Computed values

We ran PET-OMat-S (machine-learned potential) on ZnSnAs2 in P3m1 and found that its frequency of the lowest Γ-point optical mode (negative values denote imaginary frequencies) is 38.64 cm-1.
When TaPt3 in Pm-3m is calculated with DFT (LDA) (remark: without LO-TO splitting), the ω_max(Γ) is 166 cm-1.
We ran DFT (PBE) on breithauptite (NiSb) in P63/mmc and found that its average volume per atom is 17.5 Å^3/atom. When it is measured, the volume is 17.22 Å³/atom (diffraction).
We ran LAK on RuGe in P63/mmc and found that its formation energy is 0.16 eV atom⁻¹.
We ran MACE-MPA-0 (machine-learned potential) on Sn2PbSi5 in Cm and found that its G_VRH is 19.32 GPa and its Young's modulus E in the Hill approximation is 51.91 GPa.
We ran PBE0 on AgCuHgI4 in P222 (+1.6% biaxial strain in the (100) plane) and found that its calculated VBM–CBM gap is 1.68 eV.
We ran DFT (r2SCAN) on MoReS2Se2 in P-6m2 and found that its magnetic moment per atom is 0.11 μ_B/atom.
When ordered Ge0.5Si0.5O2 in P21 is calculated with revPBE+D3(BJ), the reciprocal of the direction-averaged inverse hole effective mass is 2.774 mₑ.